Calculated properties

crystal	space group	case	measured	method	remark	result
In$_{3}$AsSe$_{3}$	Cm, No. 8	-	-	r2SCAN+rVV10	-	formation energy -0.6 eV per atom
Li$_{5}$H$_{4}$F	R3m, No. 160	-	-	r2SCAN	-	ion-clamped dielectric constant 2.72; lowest zone-centre optical mode frequency 115 cm-1; ω$_{max}$(Γ) with LO–TO splitting 1161 cm-1; mean wavenumber of the polar vibrational modes 511 cm-1
InK$_{3}$P$_{2}$	Ibam, No. 72	-	-	r2SCAN+rVV10	-	net magnetization 0.0 Bohr magnetons per atom
ordered Ba$_{0.5}$Sr$_{0.5}$HfO$_{3}$	Imm2, No. 44	-	-	r2SCAN, of the electrons alone, at long wavelengths	-	refractive index 2.052; birefringence Δn 0.010
AuLi$_{2}$PS$_{4}$	P1, No. 1	-	-	r2SCAN	-	crystal density 3.78 g/cm^3; E$_{coh}$ 3.44 eV per atom
Sn$_{2}$RbF$_{5}$	I4/mmm, No. 139	-	-	an independent-particle absorption spectrum (r2SCAN+rVV10, shifted to HSE06's gap)	on HSE06's gap	ν$_{d}$ 17.4; absorption coefficient at 240 nm 72.44 per μm
Sb$_{2}$Te$_{3}$	R3m, No. 160	start: HSE06	-	G0W0@HSE06	-	lowest direct QP gap from one-shot GW starting from HSE06 0.16 eV; E$_{g}$^dir − E$_{g}$ (HSE06+G0W0) 0.00 eV
BaAl2O4	I-4	-	BaAl2O4 (P6322): volume 14.82 Å³/atom (diffraction)	r2SCAN	-	cell volume per atom 16 Å3/atom
α-ZrNBr	-	-	-	r2SCAN+rVV10	-	crystal density 4.76 g/cm^3; energy above the convex hull of competing phases 42 meV per atom; E$_{coh}$ 5.97 eV per atom
GaInCdTe$_{4}$	I$\bar{4}$, No. 82	-	-	GW (G0W0@r2SCAN)	-	calculated band gap 2.1 eV
BaZnSbP	P4/nmm	-	-	r2SCAN+rVV10	-	solar absorption efficiency of a flat surface 54 %; −ε′/ε″ (633 nm) 0.00; reflectance at 633 nm 37 %
RbAsF$_{7}$B	R3, No. 146	-	-	HSE06	-	calculated minimum direct band gap 8.12 eV